Computed values

crystal, symmetry, case, theory, remark, atomic volume [A^3/atom], expt.
Ta3P5, Cmcm, -, r2SCAN, -, 18.9, -
VCrPt4, Pmmm, -1.5% uniaxial strain along [010], HSE06, "doubtful: the cells may be in different spin or electronic states, so their differences needn't come from the stated change", 14.8, -
Zn3In3AsP2Te3, Cm, -, r2SCAN, -, 27.6, -
Sr2MgLi, P4mm, -, rVV10, -, 35.7, -
SnSiO4, Cmmm, +1% uniaxial strain along [001], rigid-ion Morse (force field), -, 10.1, -
NbAuAl, P63/mmc, -, HSE12, -, 16.6, -
Nb2W2RuC5, P3m1, -, PBEsol, -, 10.5, -
MgNi2Sb, Fm-3m, -, r2SCAN+SOC, -, 14.3, volume 13.84 Å³/atom (diffraction)